Simulation summary

tetragonal Cu5LaY4 in P4/mmm | DFT (r2SCAN) | volume per atom 21.4 A^3/atom
monoclinic BrHK in C2/m | r2SCAN+rVV10 | abs(CQ) for H 0.212 MHz | highest zero-field quadrupole resonance frequency of the H nuclei 0.161 MHz | principal component of the electric field gradient at the bromine site -0.63 ×10²¹ V/m² | bromine electric field gradient (EFG) asymmetry parameter 0.05 | abs(CQ) for Br 4.67 MHz | highest zero-field quadrupole resonance frequency of the Br nuclei 2.33 MHz
trigonal Ba2CdO2Se2Zn in P3m1 | DFT (r2SCAN) | volume per atom 24.3 A^3/atom
C10H14N2O8P2Zn2 in P21/c | r2SCAN+rVV10 | volume per atom 10.2 A^3/atom [expt.: volume 10.66 Å³/atom (293 K, diffraction)]
orthorhombic IrNiTi2 in Fmmm | DFT (r2SCAN) | interband ε2 averaged over 800–2500 nm 32
Cu4Au5 in I4/mmm | DFT (r2SCAN) | volume per atom 15.0 A^3/atom
tetragonal Ba2F2OSe2V2 in I4/mmm | r2SCAN shifted to the HSE06 gap | long-wavelength refractive index 2.19 | optical permittivity ε_opt 4.81 | 589 nm refractive index 2.29 | optical anisotropy Δn in the long-wavelength limit 0.144 | refractive-index anisotropy at 589 nm 0.195 | direct absorption onset at α = 1 μm⁻¹ 3.21 eV
orthorhombic Ru5SiTa2 in Pbam | DFT (r2SCAN) | principal component of the electric field gradient at the tantalum site -7.20 ×10²¹ V/m² | tantalum electric field gradient (EFG) asymmetry parameter 0.52 | abs(CQ) for Ta 552 MHz | highest zero-field quadrupole resonance frequency of the Ta nuclei 115 MHz | principal component of the electric field gradient at the silicon site 2.46 ×10²¹ V/m² | silicon electric field gradient (EFG) asymmetry parameter 0.16
monoclinic Ba2CaSn2 in C2/m, recoil-free γ-ray resonance absorption by tin-119 | DFT (r2SCAN) | average isomer shift relative to CaSnO3 or SnO2 1.92 mm/s
paracostibite (cobalt antimony sulfide) | DFT (r2SCAN) | 3d orbital population per Co atom (occupied states) 7.9 | barycentre of the filled part of the Co 3d band referenced to the valence band edge Ev -1.64 eV | 5s orbital population per Sb atom (occupied states) 1.7 | barycentre of the filled part of the Sb 5s band referenced to the valence band edge Ev -9.37 eV | 5p orbital population per Sb atom (occupied states) 3.1 | barycentre of the filled part of the Sb 5p band referenced to the valence band edge Ev -3.72 eV
monoclinic MnNbTe4 in P2/m | r2SCAN+rVV10 | 5p orbital population per Te atom (occupied states) 4.3 | occupied Te 5p band center relative to the Fermi level -2.86 eV
monoclinic C12H8CuN6O7 in C2/c | r2SCAN+rVV10 | C46 -0.2 GPa
Ba2In7Ga in P-4m2 | DFT (r2SCAN) | ε′(633 nm) -0.82 | ε″(633 nm) 25
monoclinic C9H6F3NOS in P21 | r2SCAN+rVV10 | abs(CQ) for N 3.43 MHz | highest zero-field quadrupole resonance frequency of the N nuclei 2.64 MHz | principal component of the electric field gradient at the sulfur site 16.5 ×10²¹ V/m² | sulfur electric field gradient (EFG) asymmetry parameter 0.67 | abs(CQ) for S 27.6 MHz | highest zero-field quadrupole resonance frequency of the S nuclei 14.8 MHz
orthorhombic CaMnP2 in Pnma | DFT (r2SCAN) | Bader partial charge averaged over Ca sites 1.44 e | Bader partial charge averaged over Mn sites 0.75 e | Bader partial charge averaged over P sites -1.09 e
orthorhombic Ga4Y3Zn4 in Immm | DFT (r2SCAN) | partial DOS of Y 4d states at EF per eV and Y atom 0.94 | partial DOS of Zn 3d states at EF per eV and Zn atom 0.014 | partial DOS of Ga 4s states at EF per eV and Ga atom 0.013 | partial DOS of Ga 4p states at EF per eV and Ga atom 0.34
triclinic C14H12O4S8 in P-1 | r2SCAN+rVV10 | shortest C–H bond length 1.09 Å | shortest C–C bond length 1.35 Å | shortest C–O bond length 1.40 Å | shortest C–S bond length 1.73 Å
orthorhombic Ag2CoF4 in Pbca | r2SCAN+U | me* (DOS) 0.53 m₀ | effective density of states in the conduction band at 300 K 9.6e+18 cm^-3 | energy difference from the first conduction band to the next with the same spin 0.94 eV | hole effective mass 9.3 m₀ | valence band DOS mass 8.2 m₀ | effective density of states for holes at T = 300 K 5.9e+20 cm^-3
PbHgBr2 in R-3m | r2SCAN+rVV10 shifted to the HSE06 gap | calculated absorption onset energy minus bandgap 0.50 eV | direct absorption onset at α = 10 μm⁻¹ 3.35 eV | linear absorption coefficient (direct transitions, 589 nm) 0.00 per μm | ideal PCE at 0.5 μm absorber thickness (direct transitions only) 7.0 %
trigonal Co2Ga3 in P-3m1 | DFT (r2SCAN) | net magnetic moment μ 0.26 Bohr magnetons per atom
rhombohedral CeO6TaV2 in R3 | r2SCAN+U | volume per atom 12.4 A^3/atom
monoclinic RhSrZn11 in C2/m | DFT (r2SCAN) | shortest Rh–Zn bond length 2.53 Å | shortest Zn–Zn bond length 2.53 Å | shortest Sr–Zn bond length 3.21 Å
hexagonal AsPdY in P63/mmc | DFT (r2SCAN) | plasma frequency ωp 1.95 eV | √⟨v_F²⟩ 3.28 ×10⁵ m/s | resistivity–mean free path product (ρλ) 52.8 ×10⁻¹⁶ Ω m² | minimum plasma frequency 1.67 eV | maximum plasma energy ħω_p 2.08 eV | product of resistivity and electron mean free path along the most favourable axis 49.5 ×10⁻¹⁶ Ω m²
Y2RuSnC in P4/mmm | DFT (r2SCAN) | ε′(633 nm) -0.69 | ε″(633 nm) 17